Calculated properties

When a sheet of Sb2SSe2 (two layers, turned 180°, Se over S) is calculated with r2SCAN+D3(BJ), the IP is 5.33 eV. We ran r2SCAN on RbK2Cu3P2 in R-3m and found that its harmonic mean of the directional hole effective masses is 0.838 m₀. We ran r2SCAN on Zr₂NbVC₂N₂ in P2/m (superlattice with 2/2 periodicity) and found that its theoretical density is 6.997 g/cm^3, its mean nearest-neighbour distance is 2.197 angstrom, its a-axis lattice constant is 5.438 angstrom, its b-axis lattice constant is 3.084 angstrom, its unit cell dimension c is 10.71 angstrom and its angle between the a and c axes of the conventional cell is 90.31 °. We ran PET-OMat-S (machine-learned potential) on LuScNAs in P2/m (superlattice with 1/1 periodicity) and found that its V/N is 16.7 Å³ per atom. When ordered MgZr₀.₅Ti₀.₅O₃ in R3 (superlattice with 1/1 periodicity) is calculated with rigid-ion Morse (force field), the Hill shear modulus is 98.82 GPa, the VRH-averaged elastic modulus E is 253.3 GPa, the maximum phonon frequency at Γ (simulation cell) is 846.7 cm^-1, the Poisson's ratio (Voigt–Reuss–Hill average) is 0.282, the longitudinal sound speed in the polycrystalline material is 8.713 km/s and the S-wave velocity of the polycrystalline material is 4.803 km/s. When Co₂PtPdCu₂ in P4̄m2 is calculated with PBEsol, the theoretical density is 10.60 g/cm^3, the mean nearest-neighbour distance is 2.404 angstrom, the a-axis lattice constant is 3.935 angstrom, the unit cell dimension c is 5.530 angstrom and the avg. distance from Cu to its 8 NNs is 2.405 angstrom. We ran TASK on YLuAg₂Te₄ in P3̄m1 (superlattice with 1/1 periodicity) and found that its effective mass of electrons is 0.58 m₀. When Nb₆CoRh in Pm3̄ (superlattice with 1/1 periodicity) is calculated with SevenNet-0 (machine-learned potential), the Hill shear modulus is 47.33 GPa, the VRH-averaged elastic modulus E is 131.7 GPa, the maximum phonon frequency at Γ (simulation cell) is 214.0 cm^-1, the Poisson's ratio (Voigt–Reuss–Hill average) is 0.391, the longitudinal sound speed in the polycrystalline material is 5.477 km/s and the S-wave velocity of the polycrystalline material is 2.319 km/s. When Mg₂TiGeO₆ in Amm2 (superlattice with 2/2 periodicity) is calculated with r2SCAN, the V/N is 9.4 Å³ per atom. When TiWSi2O8 in Imm2 (1 + 1 superlattice) is calculated with MS1, the theoretical band gap Eg is 0.00 eV. When Cr₃Sn in Pm3̄n is calculated with PBEsol+DMFT, the long-time d-shell moment in the paramagnet (maximum over sites) is 0.389 μB, the max. instantaneous d moment is 2.100 μB and the mass enhancement m*/m is 1.463. We ran PET-MAD-S 1.6+D3(BJ) (machine-learned potential) on ordered Zn₀.₅Cd₀.₅As₂ in P222₁ (superlattice with 2/2 periodicity) and found that its Hill shear modulus is 25.66 GPa, its VRH-averaged elastic modulus E is 65.34 GPa, its Poisson's ratio (Voigt–Reuss–Hill average) is 0.273, its longitudinal sound speed in the polycrystalline material is 3.771 km/s, its S-wave velocity of the polycrystalline material is 2.106 km/s and its Debye temperature from elastic constants is 246.0 K. When LaGaTe₂ in Pmn2₁ is calculated with r2SCAN, the V/N is 29.9 Å³ per atom. When ordered Zr₀.₅Ti₀.₅Cl₂Br₂ in P2 (superlattice with 1/1 periodicity) is calculated with rev-vdW-DF2 (remark: doubtful), the effective mass of electrons is 3.93 m₀. We ran GAM on ordered Mo₀.₅W₀.₅Pt₂Pd₂ in P2₁/m (superlattice with 2/2 periodicity) and found that its average DOS within approximately ±0.4 eV of the Fermi level is 0.787 states/eV per atom. We ran HSE06 on ZrSiO4 in I41/amd and found that its a-axis lattice constant is 6.616 angstrom, its unit cell dimension c is 5.973 angstrom, its theoretical density is 4.657 g/cm^3, its mean nearest-neighbour distance is 1.708 angstrom and its avg. distance from Zr to its 8 NNs is 2.200 angstrom. In experiments on it, a = 6.616 Å (zircon, X-ray diffraction) and the density is 4.7 g/cm³ (zircon, 298 K). We ran HSE06 on MgTaPtAu in P4mm (superlattice with 3/3 periodicity) and found that its average DOS within approximately ±0.4 eV of the Fermi level is 0.359 states/eV per atom. When ordered Mn₂FeAl₀.₅Ga₀.₅ in Pmmm (superlattice with 2/2 periodicity) is calculated with PBEsol, the avg. distance from Al to its 12 NNs is 2.562 angstrom. We ran r2SCAN+D3(BJ)-ATM on ZrNbMo2Ge2 in Pmn21 and found that its V/N is 16.6 Å³ per atom. We ran r2SCAN+rVV10 on Ti₂TaMoGeSi in P4mm (superlattice with 1/1 periodicity) and found that its average DOS within approximately ±0.4 eV of the Fermi level is 0.620 states/eV per atom. We ran vdW-DF-C09 on VWO₄ in Pmn2₁ (superlattice with 2/2 periodicity) and found that its magnetic moment per atom is 0.30 μB per atom. When CsRbBr2Cl4 in R-3m (1 + 1 superlattice) is calculated with HSE06, the V/N is 33.8 Å³ per atom. We ran r2SCAN+D3(BJ) on NbVTe₄ in P3̄m1 (superlattice with 4/4 periodicity) and found that its average DOS within approximately ±0.4 eV of the Fermi level is 0.627 states/eV per atom, its spin polarization P close to the Fermi level is 39.45 % and its maximum atom-resolved spin moment is 1.578 μB. When K2Na2PoTe in P4mm (1 + 1 superlattice) is calculated with PBEsol+D3, the V/N is 34.4 Å³ per atom. We ran PET-OMat-S (machine-learned potential) on AlGaSSe₂ in Pmm2 (superlattice with 2/2 periodicity) and found that its bulk modulus is 27 GPa. We ran r2SCAN+SOC on hexagonal NbB₂ and found that its theoretical band gap Eg is 0.00 eV. Experimentally, NbB2 (P6/mmm) has a band gap of 0 eV (a metal, no gap). We ran MS-B86bl on PtMn2Ni2 in P4/m (1 + 1 superlattice) and found that its average DOS within approximately ±0.4 eV of the Fermi level is 0.772 states/eV per atom, its spin polarization P close to the Fermi level is 15.38 % and its maximum atom-resolved spin moment is 3.717 μB. We ran r2SCAN on TaTiSi in P4/mbm (superlattice with 1/1 periodicity) and found that its theoretical density is 9.074 g/cm^3, its mean nearest-neighbour distance is 2.571 angstrom, its a-axis lattice constant is 6.131 angstrom, its unit cell dimension c is 5.003 angstrom, its avg. distance from Ta to its 15 NNs is 2.994 angstrom and its avg. distance from Ti to its 15 NNs is 2.993 angstrom. When Mg4PdPtCu6 in R-3m (2 + 2 superlattice) is calculated with PBEsol, the V/N is 14.5 Å³ per atom. We ran r2SCAN on AlGaTeSSe in Cc (superlattice with 1/1 periodicity) and found that its theoretical band gap Eg is 2.17 eV. We ran PBEsol on Li₃AgH₄Se₂S₂ in P1 (superlattice with 1/1 periodicity) and found that its harmonic mean of the directional hole effective masses is 0.759 m₀ and its maximum phonon frequency at Γ (simulation cell) is 2563 cm^-1. We ran HSE06 on CsBiS₂ in R3m and found that its a-axis lattice constant is 4.167 angstrom, its unit cell dimension c is 24.40 angstrom, its theoretical density is 5.512 g/cm^3, its mean nearest-neighbour distance is 3.006 angstrom and its avg. distance from Bi to its 6 NNs is 2.856 angstrom.